Calculated properties

r²SCAN run on tetragonal Ba2MnO2Cl2 in #139 (remark: not the ground state) finished: magnetic moment per atom = 0.71 Bohr magnetons per atom
HSE run on cubic Cs2LiMoF6 in #225 finished: magnetic moment per atom = 0.30 Bohr magnetons per atom
HISS run on cubic LiFe2Si in #225 finished: magnetic moment per atom = 1.60 Bohr magnetons per atom
r2SCAN+rVV10 run on rhombohedral WVTe4 in #160 finished: magnetic moment per atom = 0.17 Bohr magnetons per atom
r2SCAN+rVV10 run on rhombohedral lanthanum ferrite, -1% uniaxial strain along [0001] finished: magnetic moment per atom = 0.96 Bohr magnetons per atom; vs expt.: unstrained LaFeO3 (orthorhombic perovskite, Pnma): saturation moment per atom = 0.0088 μB (single crystal, in a saturating field, weak ferromagnetic moment of canted antiferromagnet)
HSEsol run on tetragonal CoNi5 in #123 finished: magnetic moment per atom = 1.01 Bohr magnetons per atom
TASK run on tetragonal MnGaSn in #107 (remark: not the ground state) finished: magnetic moment per atom = 1.02 Bohr magnetons per atom
SCAN run on L10 CrPt finished: magnetic moment per atom = 0.00 Bohr magnetons per atom
r²SCAN run on orthorhombic CoPtNi2 in #22 finished: magnetic moment per atom = 0.98 Bohr magnetons per atom
HSE run on cubic Mn2CoAl in #216, -1% uniaxial strain along [001] finished: magnetic moment per atom = 2.02 Bohr magnetons per atom; vs expt.: unstrained Mn2CoAl (F-43m): saturation moment per atom = 0.4825 μB (polycrystal, spontaneous magnetisation from isotherms at 2 K up to 10 T)
LDA run on trigonal VPtS2Se2 in #156 finished: magnetic moment per atom = 0.17 Bohr magnetons per atom
MS-B86bl run on ReTiMoS6 in P3m1 finished: magnetic moment per atom = 0.06 Bohr magnetons per atom